Calculated properties

BiAuO3 in Pbcm
functional: DD-RSH-CAM with spin-orbit coupling
computed band-gap energy: 2.32 eV

Cu2SiF8 in C2/m
functional: r²SCAN+U+rVV10
computed band-gap energy: 3.31 eV

K6NpB48 in Pm-3m
functional: DFT-r2SCAN
computed band-gap energy: 0.00 eV

GdMn2O5 in Pbam
functional: DFT-r2SCAN
computed band-gap energy: 1.51 eV

La2Ti4O11 in P63
functional: DFT-HSE06
computed band-gap energy: 4.25 eV

Be4SeO7 in F-43m
functional: G0W0 with spin-orbit coupling
computed band-gap energy: 3.05 eV

TlLuAu2Br6 in P1
functional: HSEsol
computed band-gap energy: 3.65 eV

InTaO2F4 in P21/c
functional: DFT-HSE06
computed band-gap energy: 2.58 eV

CrTiO2N in Cc
functional: DFT-HSE06
computed band-gap energy: 3.24 eV

Pt3AgIn6 in P-3m1
functional: DFT-PBEsol
computed band-gap energy: 0.00 eV

Ga3BN4 in Cm
functional: DFT-HSE06
computed band-gap energy: 3.67 eV

bismuth vanadium tetraoxide in P21/c
functional: DFT-HSE06
computed band-gap energy: 3.65 eV

Rh2TeO6 in Pnnm
functional: DFT-r2SCAN
computed band-gap energy: 0.55 eV

Cd2ZnInGaAs2Se2S in Cm
functional: DD-r²SCANH with spin-orbit coupling
computed band-gap energy: 1.14 eV

trimagnesium diantimonide in Ia-3
functional: DFT-HSE06
computed band-gap energy: 1.78 eV
measured: Mg3Sb2 (hexagonal, P-3m1): band gap 0.82 eV

Sc7Ti2TaN10 in P2/m
functional: DFT-r2SCAN
computed band-gap energy: 0.00 eV

CaZnAlGe2 in P3m1
functional: DFT-r2SCAN
computed band-gap energy: 0.00 eV

silicon(IV) oxide in C2/c
functional: PBE0
computed band-gap energy: 8.48 eV
measured: SiO2 (phase not stated): band gap 9.0 eV (indirect)

Li3NiIr5Zn in Amm2
functional: DFT-r2SCAN
computed band-gap energy: 0.00 eV

K2Ba6Cd7Sn9Ge30 in R3
functional: DFT-HSE06
computed band-gap energy: 0.64 eV

MgCd2S3 in Cmc21
functional: DFT-r2SCAN
computed band-gap energy: 2.41 eV

LiVO3 in Cc
functional: DFT-HSE06
computed band-gap energy: 4.66 eV
measured: LiVO3 (C2/c): band gap 3.1 eV (powder, 295 K, diffuse reflectance)

NiCo2Se4 in Fd-3m
functional: DFT-r2SCAN
computed band-gap energy: 0.00 eV

Cu2ZnHfTe4 in P-42m
functional: DD-r²SCANH with spin-orbit coupling
computed band-gap energy: 2.19 eV